Computed values

compound, symmetry, functional, calculated direct band gap [eV], experiment
rhombohedral MgSi2As2Br2, R-3m, HSE06, 2.77, -
trigonal Sb2Te2Se, P-3m1, HSE06, 0.41, "Sb2Te2Se (R-3m): band gap 0.34 eV (296 K, optical transmission)"